First-principles data

Within r²SCAN, orthorhombic As1 Ga1 P2 Si1 (Pnma) is found to have an E<sub>f</sub> of -0.26 eV/atom.

Within PBE, orthorhombic Ga1 Ge2 Y3 (Cmcm) is found to have a smallest unscreened plasma frequency for any polarisation direction of 1.72 eV, an ω<sub>p</sub> (maximum over directions) of 4.44 eV, a √⟨v_F²⟩ of 3.50 10⁵ m/s, a ρλ product of 21.0 10⁻¹⁶ Ω m², a ρλ along the best axis of 9.3 10⁻¹⁶ Ω m² and a ρ<sub>0λ</sub> along the worst transport axis of 59.4 10⁻¹⁶ Ω m².

rhombohedral K1 La1 S2 (R-3m) was studied in HSE06, where its computed band gap equals 3.51 eV. Experimentally, K1 La1 S2 (R-3m) has an optical gap of 3.82 eV (at room temperature, from the photoluminescence excitation spectrum, on a lightly Eu-doped single crystal).

Within r²SCAN, trigonal As3 Ba3 Cu1 Li2 (P3m1) is found to have an E<sub>f</sub> of -1.07 eV/atom.

Within r²SCAN, tetragonal Ge5 Na2 Zn1 (I-42d) is found to have a net magnetization of 0.00 μB per atom.

Within derived from a calculation of effective masses (r²SCAN on HSE06+D3's structure, without spin-orbit coupling), WZ InP is found to have an electron–hole directional contrast (r2SCAN) of 2.0.

orthorhombic As2 Ba2 Zn1 (Ibam) (element: Ba) was studied in PET-OMAD, harmonic (on a structure that the potential relaxed and DFT didn't), where its wavenumber of the lowest-lying q = 0 optical phonon computed with an ML potential (negative for an unstable mode) equals 62 cm⁻¹, its MLIP highest zone-center phonon frequency without the non-analytical correction equals 194 cm⁻¹, its minimum phonon frequency over cell-doubling q-points with a machine-learned interatomic potential (negative values denote imaginary frequencies) equals 27 cm⁻¹, its largest imaginary phonon frequency from a machine-learning potential (given as negative, 0 if none) equals 0 cm⁻¹, its MLIP maximum phonon frequency equals 201 cm⁻¹ and its mean phonon frequency ⟨ω⟩ (MLIP) equals 107 cm⁻¹.

triclinic B2 Cl1 K3 O10 Si3 (P1) (gap: HSE06, wavelength: 589, thickness: 500) was studied in r²SCAN with independent particles and HSE06's gap, at 589 nm, where its n at 589 nm (for ħω < direct E<sub>g</sub>) equals 1.59 and its Δn at 589 nm (for hν < direct E<sub>g</sub>) equals 0.014.

monoclinic Li<sub>2</sub>ZrF<sub>6</sub> (P2<sub>1</sub>/c) was studied in r²SCAN, of the electrons alone, at long wavelengths, where its refractive index equals 1.528 and its double refraction equals 0.036.

Li4AgCl5 (I4/mmm) was studied in r²SCAN+rVV10, where its D<sub>calc</sub> equals 2.91 g/cc, its formation energy with respect to competing phases equals 25 meV per atom and its cohesive energy per atom equals 3.43 eV/atom.

Within the Wannier-Mott model (on r²SCAN's masses and permittivity), tetragonal Ba1 Cu1 F1 Se1 (P4/nmm) is found to have an exciton Bohr radius (Wannier-Mott model) of 9.2 angstrom and an E<sub>b</sub> (Wannier-Mott) of 0.146 eV.

Within r²SCAN, cubic F6 K1 Li1 Zr1 (F-43m) is found to have a net magnetization of 0.00 μB per atom.

Within r²SCAN+rVV10, TaO2(ClO2) (P21) is found to have an interlayer sliding barrier of 8.18 meV Å⁻² and an interlayer slip barrier (harder-to-shear interface if there are two) of 8.18 meV Å⁻².

orthorhombic As1 Ga1 O4 (C222<sub>1</sub>) was studied in HSE06, where its computed lowest direct bandgap equals 5.44 eV.

orthorhombic B1 K1 Pt1 (Cmce) was studied in r²SCAN, where its E<sub>f</sub> equals -0.31 eV/atom.

monoclinic As1 O3 Sb1 (Pc) was studied in HSE06+D3, where its E<sub>f</sub> equals -1.23 eV/atom.